{"formula": "tetragonal Ti₄In₂C", "sg": "I4₁/amd", "xc": "DFT-PBEsol", "bulk elastic modulus [GPa]": 133}
{"formula": "monoclinic Sr₂ZnNAs", "sg": "P2₁/m", "case": "(010) surface plane, 4.0 Å film", "xc": "PET-MAD-S 1.6 (machine-learned potential)", "γ_surf [J m-2]": 0.9}
{"formula": "trigonal ScInAl₆N₈", "sg": "P3m1", "xc": "AM05", "computed width of the largest electronic gap close to EF [eV]": 1.557, "computed E_LUMO − E_HOMO [eV]": 1.557}
{"formula": "trigonal CaMn₂Sb₂", "sg": "P3̄m1", "case": "(112̄0) surface plane, 6.3 Å film", "xc": "DFT-PBEsol", "remark": "not the ground state", "density of states within about 0.2 eV of the Fermi energy [states/eV per atom]": 0.686, "spin polarization near EF [%]": -11.63, "maximum site-projected spin moment [Bohr magnetons]": 2.936}
{"formula": "trigonal ordered Mg₀.₂₅Zn₀.₇₅S", "sg": "P3m1", "xc": "DSH", "computed width of the largest electronic gap close to EF [eV]": 4.177, "computed E_LUMO − E_HOMO [eV]": 4.177, "observed": "Mg0.25Zn0.75S (alloy, P63mc): band gap 3.95 eV (film, 300 K, optical transmission)"}
{"formula": "tetragonal Au₂PdSn", "sg": "I4̄m2", "case": "(100) surface plane, 4.1 Å film", "xc": "r2SCAN+SOC", "vacuum work function [eV]": 4.6}
{"formula": "CsKCd2Sb2", "sg": "P-3m1", "case": "(11-20) surface, 7.2 Å film", "xc": "DFT-r2SCAN", "γ_surf [J m-2]": 0.4}
{"formula": "monoclinic Cs₅H₄Br", "sg": "C2/m", "case": "neutral point defect V_{H} (site 1 of 2), 30-atom cell, from the pure elements", "xc": "DFT-HSE06", "remark": "doubtful: it includes the strain energy of another functional's geometry", "defect formation enthalpy ΔHf [eV]": 0.8}
{"formula": "trigonal Ba₃Cu₄P₄", "sg": "P3̄m1", "xc": "AM05", "density of states within about 0.4 eV of the Fermi energy [states/eV per atom]": 0.435}
{"formula": "tetragonal Ag₂CdGeTe₄", "sg": "I4̄2m", "case": "point defect Sn_{Ge}, 1 in 4", "xc": "DFT-r2SCAN", "lattice parameter a [Å]": 6.389, "length of lattice vector c [Å]": 12.81, "mean distance between the dopant and its 4 nearest neighbours [Å]": 2.781, "change in cell volume per atom [%]": 1.298}
{"formula": "hexagonal Mg₂Ga", "sg": "P6̄2m", "case": "point defect Li_{Mg} (next to 6 Ga and 6 Mg), 1 in 24", "xc": "WC", "remark": "doubtful: it includes the strain energy of another functional's geometry", "substitution energy E_sub [eV]": -0.4}
{"formula": "orthorhombic ScMnAl", "sg": "Imma", "case": "neutral point defect Mn_{Al}, 36-atom cell, from the pure elements", "xc": "DFT-HSE06", "remark": "doubtful: it includes the strain energy of another functional's geometry", "defect formation enthalpy ΔHf [eV]": -16.2}
{"formula": "trigonal K₃ZrTa₂O₉", "sg": "P3̄m1", "case": "neutral point defect V_{Ta}, 30-atom cell", "xc": "r2SCAN+rVV10", "density of states within about 0.4 eV of the Fermi energy [states/eV per atom]": 0.342}
{"formula": "hexagonal perovskite Ba₃LaRu₂O₉", "case": "neutral point defect Oᵢ, 30-atom cell", "xc": "DFT-r2SCAN", "largest host-atom relaxation distance [Å]": 0.438}
{"formula": "monoclinic ordered In₀.₆Al₀.₄P", "sg": "C2", "case": "(100) surface plane, 4.5 Å film", "xc": "DFT-HSE06", "γ_surf [J m-2]": 1.1}
{"formula": "Ta2N", "sg": "P-31m", "case": "V substituting for Ta, 1 in 18", "xc": "DFT-PBEsol", "substitution energy E_sub [eV]": 0.2}
{"formula": "cubic Co₇Pt", "sg": "Fm3̄m", "case": "point defect Cu_{Pt}, 1 in 4", "xc": "PBEsol+DMFT", "largest screened d-shell local moment in the paramagnetic phase [Bohr magnetons]": 1.014, "instantaneous d-shell moment (maximum over sites) [Bohr magnetons]": 1.702}
{"formula": "monoclinic La₂PdZn", "sg": "P2₁/m", "case": "point defect Ga_{Zn}, 1 in 8", "xc": "r2SCAN+SOC", "remark": "doubtful: it includes the strain energy of another functional's geometry", "substitution energy E_sub [eV]": -0.6}
{"formula": "MoCu", "sg": "P4/mmm", "case": "(101) surface, 8.7 Å film", "xc": "DFT-PBEsol", "density of states within about 0.2 eV of the Fermi energy [states/eV per atom]": 0.815}
{"formula": "Ba6Bi3O2", "sg": "I4/mmm", "case": "neutral O vacancy, 33-atom cell", "xc": "DFT-PBEsol", "density of states within about 0.4 eV of the Fermi energy [states/eV per atom]": 0.450}
{"formula": "triclinic copper(II) tungstate", "sg": "P1̄", "case": "(100) surface plane, 4.6 Å film", "xc": "DFT-r2SCAN", "remark": "not the ground state", "total magnetic moment per atom [μB per atom]": 0.2}
{"formula": "tetragonal ZrTi₆N₇", "sg": "I4/mmm", "xc": "DFT-PBEsol", "density of states within about 0.4 eV of the Fermi energy [states/eV per atom]": 0.408}
{"formula": "orthorhombic Mg₂Cd₃Se₂Te₃", "sg": "Imm2", "xc": "DFT-PBEsol", "minimum optical phonon frequency ω_min at the Γ point (imaginary modes negative) [1/cm]": 29.31}
{"formula": "cubic Rb₂PoBr₆", "sg": "Fm3̄m", "case": "(111) surface plane, 12.5 Å film", "xc": "DFT-HSE06", "computed minimum direct energy gap [eV]": 3.595}
{"formula": "Ta3NbV2C6", "sg": "P3m1", "case": "neutral C vacancy (site 1 of 6), 48-atom cell", "xc": "DFT-r2SCAN", "density of states within about 0.4 eV of the Fermi energy [states/eV per atom]": 0.394}
{"formula": "monoclinic V₂PtNi₈", "sg": "C2/m", "case": "(001) surface plane, 10.8 Å film", "xc": "WC", "remark": "doubtful: it includes the strain energy of another functional's geometry", "γ_surf [J m-2]": 3.2}
{"formula": "Au5AgSb", "sg": "P4/mmm", "case": "neutral Au vacancy (10-fold site), 28-atom cell", "xc": "r2SCAN+rVV10", "density of states within about 0.4 eV of the Fermi energy [states/eV per atom]": 0.347}
{"formula": "Au₃In₂Sn", "case": "(010) slab, about 8 Å thick (on the ordered crystal's own axes), with Bi for the outermost In", "xc": "DFT-PBEsol", "remark": "doubtful", "density of states within about 0.2 eV of the Fermi energy [states/eV per atom]": 0.359}
{"formula": "trigonal CsLiHgF₆", "sg": "P312", "case": "neutral point defect Hᵢ, 27-atom cell", "xc": "HSE12s", "remark": "doubtful: the cells may differ in a second way, such as a distortion that only some of them made, so their differences needn't come from the stated change", "density of states within about 0.4 eV of the Fermi energy [states/eV per atom]": 0.290}
{"formula": "monoclinic Zr₆MoAg", "sg": "C2/m", "case": "(100) surface plane, 4.7 Å film", "xc": "DFT-HSE06", "computed VBM–CBM gap [eV]": 0.0}
{"formula": "trigonal In₅AlN₄P₂", "sg": "P3m1", "case": "point defect Zn_{In} (site 5 of 5), 20% Zn", "xc": "r2SCAN+SOC", "density of states within about 0.4 eV of the Fermi energy [states/eV per atom]": 0.141}
{"formula": "triclinic Ag₂CuAsO₄", "sg": "P1", "case": "point defect H_{O} (site 3 of 4), 1 in 16", "xc": "DFT-r2SCAN", "total magnetic moment per cell [Bohr magnetons]": 1, "maximum site-projected spin moment [Bohr magnetons]": 0.611}